Computed values

## VNbCN (R3m)
DFT-LDA results
near-Fermi-level density of states (DOS, window half-width ≈ 0.2 eV): 0.422 states/eV per atom
avg. Fermi velocity v_F: 4.682 10⁵ m/s

## rutile IrO2, -2.25% biaxial (100) strain at constant perpendicular cell length
r2SCAN meta-GGA results
near-Fermi-level density of states (DOS, window half-width ≈ 0.2 eV): 0.443 states/eV per atom
isotropically averaged Drude plasma energy: 4.088 eV
product of resistivity and electron mean free path, averaged over directions: 11.58 10⁻¹⁶ Ω m²
strain-induced change in total energy: 25.01 meV per atom
half-trace of the in-plane stress tensor (compression negative): -17.69 GPa

## RuTiCN (P3m1), lattice fixed to that of TiNbCN
DFT (PBEsol) results
near-Fermi-level density of states (DOS, window half-width ≈ 0.2 eV): 0.474 states/eV per atom
avg. Fermi velocity v_F: 3.278 10⁵ m/s
isotropically averaged Drude plasma energy: 3.796 eV
bare in-plane plasma frequency ω_p,ab: 4.540 eV
free-carrier plasma energy in the c direction: 1.415 eV
product of resistivity and electron mean free path, averaged over directions: 14.02 10⁻¹⁶ Ω m²

## Ge3C (P-4m2)
SCAN results
near-Fermi-level density of states (DOS, window half-width ≈ 0.2 eV): 0.068 states/eV per atom

## LiTi2 (P6_3/mmc)
DFT (PBEsol) results
near-Fermi-level density of states (DOS, window half-width ≈ 0.2 eV): 1.534 states/eV per atom
near-E_F spin polarization: -3.73 %
Voigt–Reuss–Hill shear modulus: 27.62 GPa
polycrystalline Young's modulus (Hill): 73.72 GPa
elastic stiffness coefficient c11: 107.9 GPa
elastic stiffness coefficient c12: 53.75 GPa

## hexagonal close-packed Na
r2SCAN meta-GGA results
near-Fermi-level density of states (DOS, window half-width ≈ 0.2 eV): 0.454 states/eV per atom
avg. Fermi velocity v_F: 10.97 10⁵ m/s
isotropically averaged Drude plasma energy: 6.110 eV
bare in-plane plasma frequency ω_p,ab: 6.112 eV
free-carrier plasma energy in the c direction: 6.106 eV
product of resistivity and electron mean free path, averaged over directions: 14.26 10⁻¹⁶ Ω m²
lab value: Na (Im-3m): plasma energy = 5.91 eV (from optical plasma edge, core polarisation neglected), plasma energy = 5.7 eV (by fitting optical data); Na (bcc, Im-3m): plasma energy = 5.71 eV (optical)

## Mo2TaCN2 (P3m1)
r2SCAN meta-GGA results
near-Fermi-level density of states (DOS, window half-width ≈ 0.2 eV): 0.320 states/eV per atom
isotropically averaged Drude plasma energy: 3.982 eV
bare in-plane plasma frequency ω_p,ab: 4.364 eV
free-carrier plasma energy in the c direction: 3.080 eV
product of resistivity and electron mean free path, averaged over directions: 13.86 10⁻¹⁶ Ω m²
resistivity–mean free path product in the basal plane: 11.91 10⁻¹⁶ Ω m²

## diamond cubic Sn, at 4 gigapascals
DFT (PBEsol) results
near-Fermi-level density of states (DOS, window half-width ≈ 0.2 eV): 0.039 states/eV per atom
Voigt–Reuss–Hill shear modulus: 22.13 GPa
polycrystalline Young's modulus (Hill): 59.18 GPa
elastic stiffness coefficient c11: 80.89 GPa
elastic stiffness coefficient c12: 50.36 GPa
elastic stiffness coefficient c44: 28.39 GPa
lab value: Sn (Fd-3m) at ambient pressure: C44 = 36.2 GPa (semiconducting form); Sn (diamond, Fd-3m) at ambient pressure: C12 = 29 GPa; Sn (gray tin, Fd-3m) at ambient pressure: C11 = 69 GPa (300 K); Sn (tetragonal, I41/amd) at ambient pressure: shear modulus = 20.4 GPa (polycrystal); Sn (β, I41/amd) at ambient pressure: Young's modulus = 54 GPa

## Pb3La (Pm-3m)
DFT-LDA results
near-Fermi-level density of states (DOS, window half-width ≈ 0.2 eV): 0.679 states/eV per atom

## YAu2 (I4/mmm), on the lattice of ScAu2
WC results
near-Fermi-level density of states (DOS, window half-width ≈ 0.2 eV): 0.332 states/eV per atom
avg. Fermi velocity v_F: 6.811 10⁵ m/s

## NbHf2C2N (P3m1), lattice fixed to that of Hf2ZrC2N
DFT (PBE) results
near-Fermi-level density of states (DOS, window half-width ≈ 0.2 eV): 0.273 states/eV per atom

## Nb3Ru2Al (P4/mmm)
DFT (PBEsol) results
near-Fermi-level density of states (DOS, window half-width ≈ 0.2 eV): 0.778 states/eV per atom
Voigt–Reuss–Hill shear modulus: 74.20 GPa
polycrystalline Young's modulus (Hill): 197.1 GPa
elastic stiffness coefficient c11: 353.7 GPa
elastic stiffness coefficient c12: 102.2 GPa
elastic stiffness coefficient c13: 143.8 GPa

## AuCu3-type In3Sc (Pm-3m)
vdW-DF-C09 results
near-Fermi-level density of states (DOS, window half-width ≈ 0.2 eV): 0.484 states/eV per atom
avg. Fermi velocity v_F: 6.063 10⁵ m/s

## cubic ZrC
DFT (PBEsol) results
near-Fermi-level density of states (DOS, window half-width ≈ 0.2 eV): 0.154 states/eV per atom
avg. Fermi velocity v_F: 5.585 10⁵ m/s
isotropically averaged Drude plasma energy: 3.211 eV
product of resistivity and electron mean free path, averaged over directions: 30.50 10⁻¹⁶ Ω m²